## monoclinic O6V2Zn in #12, ε_biax = +0.8% in the (100) plane
PBE results
remark: doubtful: this method may have relaxed the cell to another structure than the given one
cell volume per atom: 13.6 Å³ per atom
measured: unstrained O6V2Zn (C2): volume = 11.07 Å³/atom (diffraction)

## weberite-type AlF7Na2Ni
PBEsol results
cell volume per atom: 11.8 Å³ per atom

## MnFeGe4 in I422
PBE results
magnetization M: 0.41 μB/atom

## NbSnTe4, sheet
WC results
density of states within about 0.2 eV of the Fermi energy: 0.347 states/eV per atom

## hcp Ni in #194, ε_biax = -0.8% in the (11-20) plane
PBEsol results
remark: without LO-TO splitting
ω_max(Γ): 316 cm^-1

## TbYAl4 in P6/mmm
PBEsol results
magnetization M: 1.01 μB/atom

## open-framework Si (Si24)
RPBE results
ΔE relative to Ia-3: -92.53 meV atom⁻¹

## Fe5Co2MnPtNi in Pm
PW91 results
magnetization M: 1.93 μB/atom